Y4FeRuNi2 in I4/mmm, -0.75% biaxial strain in the (110) plane by DFT-PBEsol -> V/N 18 Å^3/atom
KLaTe2 in R-3m by DFT-PBEsol -> V/N 38 Å^3/atom [lab value: volume 38.36 Å³/atom (diffraction)]
AgGa2SbTe2 in I-4m2 by PBE0+SOC -> V/N 30 Å^3/atom
AgIn2NiBiSb in C2 by DFT-PBEsol -> V/N 21 Å^3/atom